{"formula": "W2Nb2CN2", "sg": "Imm2, #44", "xc": "PBEsol", "mean atomic volume [Å³ per atom]": 11.4}
{"formula": "Al3FeMn2", "sg": "P4/mmm, #123", "case": "(001) in-plane biaxial strain of +2%, no out-of-plane cell relaxation", "xc": "SOGGA", "net magnetization [Bohr magnetons per atom]": 0.00}
{"formula": "HfSiCSn", "sg": "Pmm2, #25", "xc": "r2SCAN", "formation energy per atom [eV/atom]": 0.58}
{"formula": "FeSi-type AlPt", "xc": "HSE06", "mean atomic volume [Å³ per atom]": 14.5}
{"formula": "Ti3ZrO8", "sg": "Pm, #6", "case": "uniaxial strain ∥ [010]: +2.4%", "xc": "r²SCAN+rVV10", "remark": "doubtful", "me* [m0]": 4.00}
{"formula": "W3N", "sg": "P6_322, #182", "xc": "PBEsol", "mean atomic volume [Å³ per atom]": 13.1}
{"formula": "Pd2Ti", "sg": "I4/mmm, #139", "case": "uniaxial strain ∥ [100]: -1.5%", "xc": "PBEsol", "N(E) within ~0.2 eV of EF [states/eV per atom]": 0.655, "average electron speed at the Fermi level [10⁵ m/s]": 3.399, "energy relative to the unstrained structure [meV/atom]": -2.211, "uniaxial stress (tension positive) [GPa]": 2.024}
{"formula": "SnCd4S2Se3", "sg": "R-3m, #166", "xc": "LAK", "remark": "doubtful: it includes the strain energy of another functional's geometry", "formation energy per atom [eV/atom]": -0.62}
{"formula": "GaPd", "sg": "Pm-3m, #221", "xc": "PET-OMAD-S (machine-learned potential)", "Hill shear modulus [GPa]": 31.98, "E_Hill [GPa]": 89.37, "elastic stiffness coefficient c11 [GPa]": 166.3, "elastic stiffness coefficient c12 [GPa]": 134.4, "elastic stiffness coefficient c44 [GPa]": 50.73, "Poisson's ratio from the Hill-averaged bulk and shear moduli": 0.397}
{"formula": "Pt2ZnGe2", "sg": "P-3m1", "case": "at 6 GPa", "xc": "HSE06", "theoretical band gap [eV]": 0.00}
{"formula": "Ga2In2P3As", "sg": "Pm, #6", "case": "(001) biaxial strain, ε = +1.5%", "xc": "HSE06@PBE", "theoretical band gap [eV]": 0.84}
{"formula": "rock-salt YN", "sg": "Fm-3m", "case": "-0.5% biaxial strain in the (111) plane", "observed": "unstrained YN (Fm-3m): volume 14.65 Å³/atom (diffraction)", "xc": "BEEF-vdW", "mean atomic volume [Å³ per atom]": 14.7}
{"formula": "IrRuNi4Al6", "sg": "I4mm", "xc": "r2SCAN", "N(E) within ~0.4 eV of EF [states/eV per atom]": 0.388, "Hill shear modulus [GPa]": 98.11, "E_Hill [GPa]": 251.9, "elastic stiffness coefficient c11 [GPa]": 338.2, "elastic stiffness coefficient c12 [GPa]": 86.20, "elastic stiffness coefficient c13 [GPa]": 161.0}
{"formula": "Al3S4", "sg": "C2/m", "xc": "LDA", "theoretical band gap [eV]": 0.00}
{"formula": "PdGe (palladium monogermanide)", "sg": "F-43m, #216", "xc": "mBEEF", "N(E) within ~0.2 eV of EF [states/eV per atom]": 0.455, "average electron speed at the Fermi level [10⁵ m/s]": 9.323, "ΔE relative to Pnma [meV/atom]": 486.1}
{"formula": "WSe2 (tungsten(IV) selenide)", "sg": "P-6m2, #187", "case": "P = 1 GPa", "xc": "LDA", "me* [m0]": 0.47}
{"formula": "W3Si2", "sg": "P4/mbm, #127", "xc": "PBEsol+SOC", "N(E) within ~0.2 eV of EF [states/eV per atom]": 0.508}
{"formula": "Au5Co", "sg": "P4/mmm, #123", "xc": "OFR2", "formation energy per atom [eV/atom]": 0.08}
{"formula": "La2O3 (lanthanum sesquioxide)", "sg": "Pnma, #62", "case": "(100) in-plane biaxial strain of +1%, no out-of-plane cell relaxation", "xc": "PBEsol", "harmonic average of the effective mass of holes over crystal directions [m0]": 2.421, "energy relative to the unstrained structure [meV/atom]": 1.882, "⟨σ∥⟩ (tension positive) [GPa]": 2.091}
{"formula": "SnTiCa2O6", "sg": "Fm-3m, #225", "xc": "r²SCAN+rVV10", "formation energy per atom [eV/atom]": -2.92}
{"formula": "tetrataenite (FeNi)", "case": "applied [001]–[110] shear of +4.5%", "observed": "unstrained FeNi (alloy, Fm-3m): ordered moment 2.6 μB (for Fe, neutron diffuse scattering)", "xc": "HSE12s", "N(E) within ~0.2 eV of EF [states/eV per atom]": 0.399, "spin polarisation of the electronic states near the Fermi level [%]": -49.22, "largest on-site spin moment [μ_B]": 3.413}
{"formula": "MnIr4Ge6", "sg": "I-42m", "xc": "r2SCAN", "remark": "not the ground state", "formation energy per atom [eV/atom]": -0.29}
{"formula": "Pb3CGe2", "sg": "Imm2", "case": "at 6 GPa", "xc": "r2SCAN", "theoretical band gap [eV]": 0.00}
{"formula": "TeSO4", "sg": "C2/c, #15", "case": "P = 2 GPa", "xc": "HSE06+D3", "theoretical minimum direct band gap [eV]": 4.013, "harmonic average of the effective mass of holes over crystal directions [m0]": 2.231}